Simulation summary

| compound | symmetry | system | functional | mean atomic volume [Å³ per atom] | measured |
|---|---|---|---|---|---|
| Li3ReO4 | Imm2, No. 44 | - | GGA-PBEsol | 11.7 | - |
| Mo2Co5Rh | Amm2, No. 38 | +1% biaxial strain in the (010) plane | PET-OMat-S (machine-learned potential) | 12.2 | - |
| Pb3ZnSe3Te | Pm, No. 6 | - | r²SCAN | 34.9 | - |
| MoW | P4/nmm, No. 129 | - | PET-OMat-S (machine-learned potential) | 16.0 | - |
| β-HgS | F-43m, No. 216 | - | PET-OMat-S+D3(BJ) (machine-learned potential) | 25.9 | volume 25.05 Å³/atom (diffraction) |
| Zn2SSe | Pmn21, No. 31 | - | PET-OMat-S (machine-learned potential) | 21.9 | - |
| ZnIn4P4Te | R3m | - | SevenNet-0 (machine-learned potential) | 27.0 | - |
| Cs2SiH6 | Fm-3m, No. 225 | - | GAM | 18.3 | - |
| NbCu3Al | Cmcm, No. 63 | - | r²SCAN | 13.4 | - |
| In7PAs4Sb2 | R3m, No. 160 | - | GGA-PBEsol | 29.6 | - |
| scheelite LuNbO4 | I41/a | +0.8% biaxial strain in the (001) plane | SevenNet-l3i5 (machine-learned potential) | 12.3 | - |
| Co6NiTa2Sn2 | P3m1, No. 156 | - | MACE-MPA-0 (machine-learned potential) | 14.0 | - |
| V2Co3Ni | C2, No. 5 | - | GGA-PBEsol | 10.9 | - |
| MgIrSn2 | Cmcm, No. 63 | - | PET-OMat-S (machine-learned potential) | 20.9 | - |
| Fe2Ni7 | P-62m, No. 189 | - | GGA-PBEsol | 10.6 | - |
| CsSiS3 | P-1, No. 2 | - | GGA-PBEsol | 27.4 | - |